We ran r2SCAN on L21 GdCu2In and found that its mean net atomic charge of Gd from Bader analysis is 1.41 e, its mean net atomic charge of Cu from Bader analysis is -0.60 e and its mean net atomic charge of In from Bader analysis is -0.21 e.
When churchite-(Y) (YPO4·2H2O) is calculated with r2SCAN+rVV10, the B0 is 82 GPa.
When CH3NH3SnBr3 (space group Pm, no. 6) is calculated with r2SCAN+rVV10, the mean net atomic charge of N from Bader analysis is -1.11 e, the mean net atomic charge of H from Bader analysis is 0.28 e, the mean net atomic charge of Sn from Bader analysis is 1.17 e, the mean net atomic charge of C from Bader analysis is 0.25 e and the mean net atomic charge of Br from Bader analysis is -0.66 e.
When Na3La2NpSe6 (space group C2/m) is calculated with r2SCAN+rVV10, the convex hull distance ΔE_hull is 0.0 meV per atom, the cohesive energy per atom is 4.67 eV atom⁻¹ and the mass per unit volume is 5.31 g/cm3.
We ran r2SCAN on magnesium gold aluminum silicide (Mg3AuAl3Si2) (space group P-62m, no. 189) and found that its Au 5d contribution to N(EF) in states per eV per Au atom is 0.065, its Al 3p contribution to N(EF) in states per eV per Al atom is 0.17 and its Si 3p contribution to N(EF) in states per eV per Si atom is 0.16.
We ran r2SCAN on the Y-Cu-Ga compound Y4CuGa (space group C2/c, no. 15) and found that its zz component of the Cu electric-field-gradient tensor in its principal axis system is 8.29 ×10²¹ V/m², its (Vxx − Vyy)/Vzz at the Cu site is 0.47, its magnitude of CQ(Cu) is 44.1 MHz, its highest Cu NQR frequency is 22.9 MHz, its zz component of the Ga electric-field-gradient tensor in its principal axis system is 6.67 ×10²¹ V/m² and its (Vxx − Vyy)/Vzz at the Ga site is 0.04.
When magnesium manganese germanide (MgMnGe) (space group Pnma, no. 62) is calculated with r2SCAN, the maximum integrated spin magnetization within an atomic sphere is 3.71 μ_B and the energy of the lowest competing magnetic order relative to the lowest altermagnetic order is -100 meV per magnetic atom. Experimentally, MgMnGe (P4/nmm) has an ordered moment of 2.9 μB (powder, for Mn, 2 K, neutron diffraction).
We ran r2SCAN+rVV10 on rubidium silver telluride (RbAgTe) (space group P6_3/mmc, no. 194) and found that its effective mass of electrons is 0.12 m_0.
When the Sc-Ti-Ni-Cu compound ScTiNiCu (space group F-43m, no. 216) is calculated with r2SCAN, the ε2^inter(0.5 eV) is 79, the ε2^inter(0.75 eV) is 39, the ε2^inter(1 eV) is 22, the ε2^inter(1.25 eV) is 17, the ε2^inter(1.5 eV) is 12 and the ε2^inter(2 eV) is 9.2.
When LaZn2Ge2 (space group P4/nmm) is calculated with r2SCAN, the La 5d contribution to N(EF) in states per eV per La atom is 0.38, the La 4f contribution to N(EF) in states per eV per La atom is 0.13, the Zn 3d contribution to N(EF) in states per eV per Zn atom is 0.008, the Ge 4s contribution to N(EF) in states per eV per Ge atom is 0.031 and the Ge 4p contribution to N(EF) in states per eV per Ge atom is 0.19.
We ran r2SCAN on Zr6PTe2 (space group P-62m, no. 189) and found that its reflection dip wavelength λ_dip is 430 nm and its R_min at the reflectivity dip is 44 %.
When Fe5SiB2 (space group I4/mcm, no. 140) is calculated with r2SCAN, the magnetic moment on the silicon atom is -0.11 μ_B and the magnetic moment on the boron atom is -0.10 μ_B.
We ran r2SCAN+rVV10 on gallium hafnium bromide (Ga2HfBr6) (space group P-31m, no. 162) and found that its effective mass of electrons is 5.00 m_0.
We ran r2SCAN on the Ti-Nb-Mo compound TiNb4Mo (space group P-3m1, no. 164) and found that its ratio of absorption cross-section to particle volume for a small sphere suspended in water at wavelengths of 400 to 700 nm is 13 μm²/μm³ and its ratio of absorption cross-section to particle volume for a small sphere suspended in water at wavelengths of 700 to 1350 nm is 3.9 μm²/μm³.
We ran r2SCAN+rVV10 on barium tantalum sulfide (Ba3Ta2S8) (space group R-3m, no. 166) and found that its mean net atomic charge of Ba from Bader analysis is 1.56 e, its mean net atomic charge of Ta from Bader analysis is 2.08 e and its mean net atomic charge of S from Bader analysis is -1.10 e.
We ran r2SCAN on the La-Pd-Pt compound La2PdPt2 (space group Immm, no. 71) and found that its ε2^inter(3 eV) is 13 and its ε2^inter(5 eV) is 10.